Q: What does r2SCAN give for Cd2Sn3O8 (space group C2/m) (at 6 GPa)?
A: The mean atomic volume is 13 Å^3/atom.

Task: estimate the rVV10 result for Sn2Ge2STe3 (space group Pm).
Answer: formation enthalpy -0.2 eV atom⁻¹

Task: estimate the LDA result for Hf2V2C3N (space group Pmmm) (in the Hf2Ta2C3N lattice).
Answer: calculated electronic band gap 0.0 eV

Q: What does MS-PBEl give for Zr2N (space group P42/mnm)?
A: The mean atomic volume is 16 Å^3/atom.

Q: What does CAM-B3LYP give for lithium indium diselenide (space group R-3m)?
A: The calculated electronic band gap is 4.3 eV.
Experiment gives LiInSe2 (Pna21) a band gap of 2.83 eV (298 K).

Task: estimate the r2SCAN+SOC result for LaPd2Au4 (space group I4/mmm) (in the SrPd2Au4 lattice).
Answer: DOS near E_F (about ±0.2 eV) 0.384 states/eV per atom

Q: What does r2SCAN give for HfWS2Se2 (space group C2/m) (in the HfTiS2Se2 lattice)?
A: The DOS near E_F (about ±0.2 eV) is 0.643 states/eV per atom.

Task: estimate the WC result for Pt3Al (space group Pm-3m).
Answer: softest optical mode frequency at q = 0 (negative if unstable) 99.99 cm⁻¹

Task: estimate the HSE06 result for SrPb2Te3 (space group P-3m1) (remark: without LO-TO splitting).
Answer: maximum zone-center phonon frequency (no LO-TO splitting) 137 cm⁻¹

Q: What does AM05 give for MgCd4Se2Te3 (space group R3m)?
A: The mean atomic volume is 32 Å^3/atom.

Task: estimate the r2SCAN result for Mg2CdZn3Se6 (space group P3m1).
Answer: static k value 9

Q: What does r2SCANh give for SrCa2As2 (space group P-3m1) (+2.4% biaxial strain in the (0001) plane)?
A: The calculated electronic band gap is 2.2 eV.

Q: What does r2SCAN-L give for Ti4ZrN4 (space group I4/m)?
A: The DOS near E_F (about ±0.2 eV) is 0.494 states/eV per atom.

Q: What does PBEsol+D3(BJ) give for Hg3STe2 (space group Imm2)?
A: The mean atomic volume is 31 Å^3/atom.

Task: estimate the HSE06+BSE result for ilmenite-type MgGeO3 (space group R-3) (+3% biaxial strain in the (10-10) plane).
Answer: n at 589 nm including e–h interaction 1.943
In the lab, unstrained MgGeO3 (phase not stated) shows a refractive index of 1.755 (at 589 nm, middle principal value).

Q: What does r2SCAN+SOC give for InAuAs2 (space group P2/m)?
A: The DOS near E_F (about ±0.2 eV) is 0.362 states/eV per atom.

Q: What does SCAN give for SrCu2Ge (space group R-3m) (in the SrCu2Sn lattice)?
A: The calculated electronic band gap is 0.0 eV.

Q: What does HSE06 give for SrCa2Mg6Sb6 (space group P-31m) (remark: doubtful: it includes the strain energy of another functional's geometry)?
A: The ΔH_mix relative to CaMg2Sb2 (P-3m1) and SrMg2Sb2 (P-3m1) is 3.476 meV/atom.

Q: What does optB88-vdW give for NbSi4GeC4 (space group Cm)?
A: The DOS near E_F (about ±0.2 eV) is 0.282 states/eV per atom.

Q: What does HSE06 give for Ca3STe2 (space group I4/mmm) (remark: doubtful)?
A: The average electron effective mass is 0.35 m₀.

Q: What does PET-OMAD-S (machine-learned potential) give for Mg2GeO4 (space group Fd-3m) (+3.6% uniaxial strain along [001])?
A: The mean atomic volume is 10 Å^3/atom.
When unstrained Mg2GeO4 (Fd-3m) is measured, the volume is 10.01 Å³/atom (diffraction).

Task: estimate the EAM (force field) result for Au5Cu (space group P-3m1).
Answer: mean atomic volume 16 Å^3/atom

Task: estimate the HSE06 result for MnFeInGa (space group Pmmm) (-3% biaxial (010) strain at constant perpendicular cell length).
Answer: calculated electronic band gap 0.0 eV

Q: What does optB88-vdW give for LaSCl (space group Pnma)?
A: The formation enthalpy is -2.8 eV atom⁻¹.